* AuGaTe₂ (space group C2/m, monoclinic): r²SCAN volume 24.3 Å³/atom
* SiCO4 (space group P21): PBEsol volume 9.9 Å³/atom
* Pb3Si3N8 (space group Pm): PET-MAD-S 1.6 (machine-learned potential) volume 13.8 Å³/atom
* PbPtF₆ (space group R3̄m, rhombohedral): PBE volume 14.6 Å³/atom
* Li₅TaO₅ (space group C2/m, monoclinic): PBE volume 9.9 Å³/atom
* yttrium orthotantalate (space group Cmmm, orthorhombic): PBEsol volume 13.1 Å³/atom [observed: YTaO4 (P2/c): volume = 12.25 Å³/atom (diffraction)]
* caesium tetrabromozincate (space group Pnma, orthorhombic), +0.5% uniaxial strain along [010]: r²SCAN volume 38.7 Å³/atom [observed: unstrained Cs2ZnBr4 (Pnma): volume = 38.24 Å³/atom (diffraction)]
* hcp Hf (space group P63/mmc): PBEsol volume 21.6 Å³/atom [observed: volume = 22.35 Å³/atom (diffraction)]
* Rb₂AgMnF₆ (space group Fm3̄m, cubic): PBEsol volume 15.8 Å³/atom
* orthorhombic nickel monogermanide, -0.8% uniaxial strain along [100]: PBEsol volume 13.1 Å³/atom [observed: unstrained NiGe (Pnma): volume = 13.40 Å³/atom (diffraction)]
* LiMg₂Mn₃O₈ (space group R3m, rhombohedral), -3.6% biaxial strain in the (0001) plane: PBEsol volume 9.3 Å³/atom
* PbB₂GeO₆ (space group R3̄, rhombohedral), -1.5% biaxial strain in the (0001) plane: PBE volume 11.5 Å³/atom